First-principles data

BEEF-vdW gives trigonal IrCo<sub>2</sub>Si<sub>2</sub> (space group P3m1, no. 156) (remark: doubtful: it includes the strain energy of another functional's geometry) an energy of formation of -0.04 eV per atom.
PBEsol predicts that tetragonal Al<sub>7</sub>N<sub>5</sub>P<sub>2</sub> (space group I-4m2, no. 119) has a volume of 12.7 Å³ per atom.
PBEsol+D3(BJ) predicts that hexagonal ZnTe (space group P6<sub>4</sub>22, no. 181) has a volume of 23.9 Å³ per atom. Experiment gives ZnTe (F-43m) a volume of 28.08 Å³/atom (diffraction).
WC predicts that cubic Ba<sub>2</sub>AsTaO<sub>6</sub> (space group Fm-3m, no. 225) has a mean electron mass of 0.64 electron masses.
PBEsol predicts that monoclinic In<sub>2</sub>CaSiO<sub>6</sub> (space group Cc, no. 9) (remark: doubtful) has a hole mass (harmonic mean over directions) of 2.468 m_e.
PET-OMat-S (machine-learned potential) predicts that monoclinic Cs<sub>2</sub>SiS<sub>3</sub> (space group C2/m, no. 12) has a volume of 35.1 Å³ per atom.
EAM (force field) gives tetragonal Ni<sub>2</sub>ZrMg (space group P4/mmm, no. 123) (P4/mmm order with 67% unlike pairs) an energy relative to the Fm-3m order of -44.58 meV/atom.
PBEsol gives tetragonal Mn<sub>8</sub>CrVZr<sub>6</sub> (space group I4/mmm, no. 139) (remark: doubtful) a bulk modulus of 159 GPa.
r2SCAN+D3(BJ) gives monoclinic AgNiBr<sub>6</sub> (space group C2/m, no. 12) a density of states within about 0.2 eV of the Fermi level of 0.615 states/eV per atom.
PBEsol gives monoclinic Fe<sub>7</sub>ScZr (space group Cm, no. 8) a density of 7.456 g/cm³, a mean distance to the nearest neighbour of 2.490 Å, a lattice constant a of 4.771 Å, a lattice constant b of 8.221 Å, a lattice constant c of 6.177 Å and a β of the conventional cell of 104.3 °.
rev-vdW-DF2 gives monoclinic B<sub>2</sub>S<sub>2</sub>O<sub>9</sub> (space group C2, no. 5) (at 6 GPa) a computed smallest direct gap of 7.186 eV.
r2SCAN predicts that tetragonal BiIn<sub>2</sub>CuSe<sub>2</sub> (space group I-4m2, no. 119) has a computed band gap of 0.00 eV.
PBEsol gives monoclinic GaCrAg<sub>2</sub>O<sub>4</sub> (space group C2/m, no. 12) a volume of 11.8 Å³ per atom.
MVS predicts that Ca3SnO5 (space group I4/mcm) has a mean electron mass of 0.43 electron masses.
HSE06 predicts that monoclinic NbTaO<sub>5</sub> (space group Cm, no. 8) (+4.5% shear strain between [001] and [010]) has a mean distance to the nearest neighbour of 1.855 Å, a shortest distance from O to its first shell of neighbours of 1.822 Å and a longest distance from O to its first shell of neighbours of 2.086 Å.
TASK predicts that cubic SiBr<sub>4</sub> (space group I-43m, no. 217) (at 2 GPa) has a mean electron mass of 1.49 electron masses.
SevenNet-l3i5 (machine-learned potential) gives tetragonal Cu<sub>8</sub>Hg (space group I4/mmm, no. 139) a bulk modulus of 128 GPa.
HISS predicts that orthorhombic Zn<sub>3</sub>IrHf<sub>4</sub> (space group Pmmm, no. 47) has a density of states within about 0.2 eV of the Fermi level of 0.408 states/eV per atom, a shear modulus (Hill average) of 60.41 GPa, a Young's modulus (Hill average) of 158.9 GPa, a Poisson's ratio (Hill average) of 0.315, a longitudinal speed of sound in a polycrystal of 4.159 km/s and a transverse speed of sound in a polycrystal of 2.161 km/s.
r2SCAN gives monoclinic Al<sub>5</sub>Rh<sub>2</sub>Ta (space group Cm, no. 8) a density of states within about 0.2 eV of the Fermi level of 0.306 states/eV per atom.
PBEsol gives trigonal Cu<sub>2</sub>AgIr<sub>3</sub> (space group P3m1, no. 156) (+1% biaxial strain in the (10-10) plane) a volume of 13.9 Å³ per atom.
r2SCAN+rVV10 predicts that La (space group Im-3m) has a density of states within about 0.2 eV of the Fermi level of 2.796 states/eV per atom and a mean Fermi velocity of 2.899 10⁵ m/s.
DD-RSH-CAM predicts that monoclinic C<sub>6</sub>H<sub>4</sub>S<sub>4</sub> (space group P2<sub>1</sub>/c, no. 14) (at 1.5 GPa) has a computed smallest direct gap of 2.740 eV.
PBE0 gives orthorhombic SnWO<sub>4</sub> (space group Pnna, no. 52) (+2.4% shear strain between [010] and [001]) (remark: doubtful: the differences between the cells may be largely numerical noise or rounding) a computed smallest direct gap of 2.921 eV. Experiment gives unstrained SnWO4 (β, P213) an optical gap of 2.91 eV (powder, microcubes).
r2SCAN+D3(BJ) predicts that triclinic C<sub>7</sub>H<sub>9</sub>NO<sub>2</sub>S (space group P1, no. 1) (at 3 GPa) (remark: doubtful: the cell isn't fully relaxed) has a mean electron mass of 1.69 electron masses.